First-principles data

- cubic In3N4Zr [#221]: DFT (PBEsol) mean density of states in a window of roughly ±0.4 eV centred on EF 0.254 states/eV per atom, ω_max(Γ) of the simulation cell 459.2 cm⁻¹, mixing enthalpy with respect to Fm-3m ZrN and Fm-3m InN 154.6 meV atom⁻¹
- orthorhombic N2Ti3Zr [#38]: PET-OMat-S (machine-learned potential) E_f -1.31 eV per atom
- Li3Sb [Fm-3m], -0.75% uniaxial strain along [111]: DFT (r2SCAN) strain-induced change in total energy 0.461 meV atom⁻¹, uniaxial stress (tension positive) -0.808 GPa
- GaAlN2 [R3m], +1% uniaxial strain along [1-100]: DFT (PBEsol) aggregate compressional wave velocity VP 8.488 km/s, speed of sound (shear waves, polycrystal) 4.854 km/s, θD^el 722.0 K
- otavite (CdCO3) [R-3c]: PET-OMAD-S (machine-learned potential) cell volume per atom 11.4 A^3/atom [expt.: volume 11.39 Å³/atom (diffraction)]
- cubic AlCu2Ti [#225], at p = 16 GPa: DFT (PBEsol) mean density of states in a window of roughly ±0.2 eV centred on EF 0.398 states/eV per atom, average band velocity magnitude at EF 5.142 10⁵ m/s, polycrystalline shear modulus in the Voigt-Reuss-Hill approximation 83.08 GPa, polycrystalline Young's modulus (Hill) 220.8 GPa, stiffness matrix element C11 263.5 GPa, stiffness matrix element C12 190.6 GPa
- TiAl [P-6m2], 1 + 1 superlattice: DFT (PBEsol) calculated Eg 0.00 eV [expt.: TiAl (P4/mmm): band gap 0 eV (metallic, no gap)]
- tetragonal IrLaSi3 [#107]: PW91 (remark: doubtful: it includes the strain energy of another functional's geometry) E_f -0.82 eV per atom